Calculated properties

crystal	space group	case	method	volume [Å³/atom]	measured
HgGaAlGeAs4	I-4	-	r2SCAN	24.0	-
NiRuAl2	P4/mmm	-	r2SCAN	12.5	-
CaZn2TiTaN5	Cc	-	HSE06	13.5	-
AlSb7O19	C2	no spin	r2SCAN	11.2	-
Na3MgFe2(PO4)3	C2/c	-	r2SCAN+U	11.2	-
Hf2Nb9Tc	C2/m	-	r2SCAN	18.2	-
SmAu2Sn	Fm-3m	-	r2SCAN	22.1	-
Li8Al16Nb5V3N32	P1	-	SCAN	11.0	-
La(N3)F2	P21/m	-	r2SCANh	16.1	-
Y2Au3Al5	Ibam	-	r2SCAN	19.4	-
PrNiSi	I41md	-	r2SCAN	19.8	-
Rb3Au7	Cmmm	-	r2SCAN	27.6	volume = 26.89 Å³/atom (diffraction)
Sc2SeS	R3m	-	r2SCAN	19.0	-
Sb2Te	P-3m1	-	r2SCAN+rVV10	31.4	-
Mg5Al7O16	P2/m	-	r2SCAN	9.6	-
Sm6OsO12	R-3	-	r2SCAN	14.5	-